{"formula": "BaS", "sg": "Fm-3m", "case": "on the lattice of PbS", "xc": "DFT-PBEsol", "remark": "without LO-TO splitting", "highest Γ-point phonon frequency [cm⁻¹]": 219, "observed": "unstrained BaS (NaCl type, Fm-3m): zone-centre TO phonon = 158 cm⁻¹"}
{"formula": "tetragonal Cl₃Cs₂I₃Sn₂", "sg": "P-4m2", "xc": "DFT-PBE", "remark": "without LO-TO splitting", "highest Γ-point phonon frequency [cm⁻¹]": 165}
{"formula": "rhombohedral LaRbS₂", "sg": "R-3m", "case": "+1.6% uniaxial strain along [0001], other dimensions held", "xc": "DFT-PBEsol", "remark": "without LO-TO splitting", "highest Γ-point phonon frequency [cm⁻¹]": 236}
{"formula": "Ge2Si", "sg": "I-4m2", "case": "+2% biaxial strain in the (001) plane", "xc": "DFT-PBEsol", "remark": "without LO-TO splitting", "highest Γ-point phonon frequency [cm⁻¹]": 389}
{"formula": "hexagonal zinc(II) sulfide", "xc": "DFT-PBE", "remark": "without LO-TO splitting", "highest Γ-point phonon frequency [cm⁻¹]": 322, "observed": "ZnS (F-43m): highest zone-centre phonon = 276.9 cm⁻¹ (inelastic neutron scattering at room temperature)"}
{"formula": "Cu2NiBi", "sg": "Fm-3m", "xc": "r2SCAN+rVV10", "remark": "without LO-TO splitting", "highest Γ-point phonon frequency [cm⁻¹]": 162}
{"formula": "AlB2-type ZrB2", "sg": "P6/mmm", "case": "+3.6% uniaxial strain along [11-20]", "xc": "DFT-PBE", "remark": "without LO-TO splitting", "highest Γ-point phonon frequency [cm⁻¹]": 756}
{"formula": "trigonal SSeZn₂", "sg": "P3m1", "case": "+2% biaxial strain in the (0001) plane", "xc": "RPBE", "remark": "without LO-TO splitting", "highest Γ-point phonon frequency [cm⁻¹]": 268}
{"formula": "BaI2", "sg": "P-3m1", "xc": "PBE+D3(BJ)", "remark": "without LO-TO splitting", "highest Γ-point phonon frequency [cm⁻¹]": 98}
{"formula": "hexagonal scandium monophosphide (ScP)", "sg": "P6₃/mmc", "case": "on the lattice of TiP", "xc": "DFT-PBEsol", "remark": "without LO-TO splitting", "highest Γ-point phonon frequency [cm⁻¹]": 456}
{"formula": "tetragonal CdPbS₂", "sg": "P4/mmm", "case": "at 4 GPa", "xc": "DFT-PBE", "remark": "without LO-TO splitting", "highest Γ-point phonon frequency [cm⁻¹]": 203}
{"formula": "trigonal Al₂BiO₆Sc", "sg": "P-3m1", "xc": "DFT-PBEsol", "remark": "without LO-TO splitting", "highest Γ-point phonon frequency [cm⁻¹]": 799}
{"formula": "cubic tantalum(IV) carbide (TaC)", "sg": "F-43m", "xc": "DFT-PBE", "remark": "without LO-TO splitting", "highest Γ-point phonon frequency [cm⁻¹]": 623}
{"formula": "Zr3Mn3Sn2", "sg": "P-6m2", "xc": "MACE-MPA-0 (machine-learned potential)", "remark": "without LO-TO splitting", "highest Γ-point phonon frequency [cm⁻¹]": 154}
{"formula": "tetragonal MoTa₃", "sg": "P4/mmm", "case": "-0.75% biaxial strain in the (001) plane", "xc": "EAM (force field)", "remark": "without LO-TO splitting", "highest Γ-point phonon frequency [cm⁻¹]": 202}
{"formula": "trigonal AgI₂Rb", "sg": "P-3m1", "case": "at 4 GPa", "xc": "DFT-r2SCAN", "remark": "without LO-TO splitting", "highest Γ-point phonon frequency [cm⁻¹]": 128}
{"formula": "tetragonal InN₂Sc", "sg": "P4/mmm", "xc": "PET-OMat-S (machine-learned potential)", "remark": "without LO-TO splitting", "highest Γ-point phonon frequency [cm⁻¹]": 499}
{"formula": "B1 magnesium monosulfide", "case": "at 2.5 GPa", "xc": "PBEsol+D3(BJ)-ATM", "remark": "without LO-TO splitting", "highest Γ-point phonon frequency [cm⁻¹]": 284, "observed": "MgS (Fm-3m) at ambient pressure: highest zone-centre phonon = 240 cm⁻¹ (infrared spectroscopy)"}
{"formula": "rhombohedral InSbSeTe₂", "sg": "R3m", "xc": "PET-MAD-S 1.6+D3(BJ) (machine-learned potential)", "remark": "without LO-TO splitting", "highest Γ-point phonon frequency [cm⁻¹]": 188}
{"formula": "orthorhombic K₂NbS₆Ta", "sg": "Pmm2", "xc": "MACE-MPA-0 (machine-learned potential)", "remark": "without LO-TO splitting", "highest Γ-point phonon frequency [cm⁻¹]": 444}
{"formula": "rhombohedral indium(II) selenide", "xc": "PET-OMat-S+D3(BJ) (machine-learned potential)", "remark": "without LO-TO splitting", "highest Γ-point phonon frequency [cm⁻¹]": 221, "observed": "highest zone-centre phonon = 225 cm⁻¹ (γ (3R), single crystal, A1 nonpolar mode, Raman scattering)"}
{"formula": "orthorhombic AgAu₄In₂Sn", "sg": "Pmm2", "xc": "PET-OMat-S (machine-learned potential)", "remark": "without LO-TO splitting", "highest Γ-point phonon frequency [cm⁻¹]": 134}
{"formula": "hexagonal indium(II) telluride (InTe)", "sg": "P6₃/mmc", "xc": "PET-OMAD-S+D3(BJ) (machine-learned potential)", "remark": "without LO-TO splitting", "highest Γ-point phonon frequency [cm⁻¹]": 209}
{"formula": "Sr2PdO3", "sg": "Immm", "case": "+1.5% biaxial strain in the (100) plane, other dimensions held", "xc": "DFT-r2SCAN", "remark": "without LO-TO splitting", "highest Γ-point phonon frequency [cm⁻¹]": 565}
{"formula": "tetragonal Al₂CoCu", "sg": "P4/mmm", "xc": "DFT-PBEsol", "remark": "without LO-TO splitting", "highest Γ-point phonon frequency [cm⁻¹]": 363}
{"formula": "body-centered tetragonal zinc monoxide", "case": "-2.25% uniaxial strain along [100], other dimensions held", "xc": "DFT-PBEsol", "remark": "without LO-TO splitting", "highest Γ-point phonon frequency [cm⁻¹]": 586, "observed": "ZnO (P63mc): highest zone-centre phonon = 552 cm⁻¹ (the silent B1 mode, at 10 K, by inelastic neutron scattering, on a single crystal)"}
{"formula": "4H-germanium", "sg": "P6₃/mmc", "xc": "GFN1-xTB (tight binding)", "remark": "without LO-TO splitting", "highest Γ-point phonon frequency [cm⁻¹]": 228, "observed": "Ge (diamond, Fd-3m): highest zone-centre phonon = 300.7 cm⁻¹ (single crystal, 298 K, Raman scattering)"}
{"formula": "trigonal AlGa₂InO₆", "sg": "P-3m1", "xc": "MACE-MPA-0 (machine-learned potential)", "remark": "without LO-TO splitting", "highest Γ-point phonon frequency [cm⁻¹]": 654}
{"formula": "tetragonal Eu₂O₆SnTi", "sg": "P4/mmm", "xc": "MACE-MPA-0 (machine-learned potential)", "remark": "without LO-TO splitting", "highest Γ-point phonon frequency [cm⁻¹]": 730}
{"formula": "Pb4ZnSe5", "sg": "I4/mmm", "xc": "GFN1-xTB (tight binding)", "remark": "without LO-TO splitting", "highest Γ-point phonon frequency [cm⁻¹]": 169}
{"formula": "Si3Ge2Sn", "sg": "P3m1", "case": "-0.5% biaxial strain in the (0001) plane", "xc": "DFT-r2SCAN", "remark": "without LO-TO splitting", "highest Γ-point phonon frequency [cm⁻¹]": 472}
{"formula": "B2Te5", "sg": "I4/m", "xc": "PET-MAD-S 1.6 (machine-learned potential)", "remark": "without LO-TO splitting", "highest Γ-point phonon frequency [cm⁻¹]": 612}